Computed values

Within RPA, Na2SiO3 (Cmc21) (on the r2SCAN structure) is found to have an energy of cohesion of 4.93 eV/atom.

lorándite AsS2Tl was studied in BLYP (remark: it relaxed far from the starting structure), where its volume per atom equals 36.6 A^3/atom. In experiments on it, the volume is 25.86 Å³/atom (diffraction).

Within r2SCAN, normal spinel Al2MgO4 is found to have a NAC-corrected ω_max at Γ of 857 cm-1.

2H-SnS2 (P-3m1) was studied in HSEsol, where its formation energy equals -0.46 eV/atom. In experiments on it, the formation enthalpy is -153.6 kJ/mol (298 K).

Within CAM-B3LYP, B3Ca5FO9 (Cm, no. 8) (using the r²SCAN-relaxed structure) is found to have a calculated direct band gap of 9.21 eV.

cubic GaMo4S8 was studied in B3LYP, where its calculated Eg equals 1.34 eV.

wurtz-stannite CdGeLi2S4 was studied in LDA, where its formation energy equals -0.89 eV/atom.

Within PBE, matlockite-type BaClF (P4/nmm) is found to have a second-order elastic constant C33 of 57.7 GPa, a second-order elastic constant C44 of 18.1 GPa and a second-order elastic constant C66 of 20.1 GPa. Experiment gives it a C33 of 65.6 GPa (sound velocities), a C44 of 20.4 GPa (sound velocities) and a C66 of 23.8 GPa (sound velocities).

BiMg2O6V (Pnma, no. 62) was studied in B3LYP, where its high-frequency relative permittivity equals 3.53.

zinc blende CuI was studied in HSE06+D3 (remark: without LO-TO splitting), where its highest optical phonon frequency at Γ equals 146 cm-1. Experiment gives it a highest zone-centre phonon of 126 cm⁻¹ (300 K, inelastic neutron scattering).

Within LAK, AgCs2F4 (Cmce, no. 64) is found to have a lattice constant a of 14.363 angstrom, a unit-cell edge length b of 6.453 angstrom and a unit-cell parameter c of 6.441 angstrom.

geikielite (MgO3Ti) was studied in r²SCANh, where its calculated direct band gap equals 5.04 eV. In the lab, it shows a band gap of 3.7 eV (geikielite).

Within revTPSS, hexagonal B2Ta is found to have a shear modulus (isotropic average) of 215 GPa, an aggregate Young's modulus of 528 GPa, an orientation-averaged Poisson's ratio of 0.227, a second-order elastic constant C11 of 632 GPa, a second-order elastic constant C12 of 146 GPa and a second-order elastic constant C13 of 220 GPa. Experiment gives it a shear modulus of 228 GPa (powder) and a Young's modulus of 551 GPa (powder).

Within HSE06+D3, Ru3Sn7 (Im-3m, no. 229) is found to have a formation energy of -0.40 eV/atom.

Co2Na7O6 (C2/c, no. 15) was studied in HSEsol, where its lattice constant a equals 14.411 angstrom, its unit-cell edge length b equals 5.709 angstrom, its unit-cell parameter c equals 10.494 angstrom and its β angle equals 105.24 degrees.

alunite (Al3H6KO14S2) was studied in BEEF-vdW, where its lattice constant a equals 7.089 angstrom and its unit-cell parameter c equals 17.988 angstrom. Experiment gives Al3H6KO14S2 (R-3m) a = 6.97, c = 17.39 Å (alunite).

Within r²SCANh, thiospinel CuRh2S4 is found to have a Debye temperature of 309 K.

Within PBEsol, orthorhombic GaLaO3 (Pnma, no. 62) is found to have a lattice constant a of 5.503 angstrom, a unit-cell edge length b of 7.774 angstrom and a unit-cell parameter c of 5.502 angstrom. Measurements on GaLaO3 (Pnma) find a = 5.486, b = 7.764, c = 5.514 Å (diffraction, on the paper's own axes).

Within r2SCAN, α-VIr (Cmmm) (remark: in its own antiferromagnetic order) is found to have a net magnetization of 0.00 μB/atom.

Within vdW-DF2, rock salt LaS (Fm-3m, no. 225) is found to have a volume per atom of 27.5 A^3/atom. As measured, it has a volume of 25.08 Å³/atom (diffraction).

Within LDA, stannite CoCu2S4Sn is found to have a Co spin magnetic moment ms of 1.44 μB.

Na2CdGe2Se6 (Cc) was studied in PBE0, where its volume per atom equals 28.4 A^3/atom. In experiments on Na2CdGe2Se6 (Cc), the volume is 27.11 Å³/atom (296 K, diffraction).

Within PBE+D3, PdSe (P42/mbc, no. 135) is found to have a formation energy of -0.30 eV/atom.

Tl2Hg3Se4 (C2/c) was studied in vdW-DF2, where its formation energy equals -0.19 eV/atom.

Within HSE06, β-Ge3N4 (P63/m, no. 176) is found to have a formation energy of -0.09 eV/atom. Measurements on Ge3N4 (phase not stated) find a formation enthalpy of -15.1 kcal/mol (298 K).

SmPO4 (P21/c) was studied in r²SCAN+D3, where its lattice constant a equals 6.332 angstrom, its unit-cell edge length b equals 6.875 angstrom, its unit-cell parameter c equals 8.027 angstrom and its β angle equals 126.20 degrees. When it is measured, b = 6.888 Å (diffraction, on the paper's own axes).

Within LDA, dolerophanite (Cu2O5S) is found to have a lattice constant a of 9.135 angstrom, a unit-cell edge length b of 6.197 angstrom, a unit-cell parameter c of 7.526 angstrom and a β angle of 121.93 degrees. In the lab, it shows a = 9.355, b = 6.312, c = 7.628 Å (monoclinic dolerophanite, C2/m setting, x-ray diffraction, on the paper's own axes).

Within AM05, cubic SnTe (remark: without LO-TO splitting) is found to have a highest optical phonon frequency at Γ of 22 cm-1. Measurements on it find a zone-centre TO phonon of 3.2 meV (rock salt, 4 K).

Within B3LYP, NaO6Si2V (C2/c, no. 15) is found to have a V spin magnetic moment ms of 1.52 μB.

EuTiO3 (Pm-3m) was studied in optB86b-vdW, where its bulk modulus K equals 189 GPa. In experiments on it, the bulk modulus is 180.9 GPa (cubic perovskite, powder, 300 K, high-pressure x-ray diffraction).

chalcopyrite AgAlTe2 (geometry optimized at the r²SCAN+rVV10 level) was studied in QSGW with the vertex, where its calculated Eg equals 2.45 eV. When it is measured, the band gap is 2.27 eV (chalcopyrite, 300 K).

P2Se5 (P21/c, no. 14) was studied in BLYP (remark: it relaxed far from the starting structure), where its volume per atom equals 163.8 A^3/atom. In experiments on it, the volume is 26.97 Å³/atom (295 K, diffraction).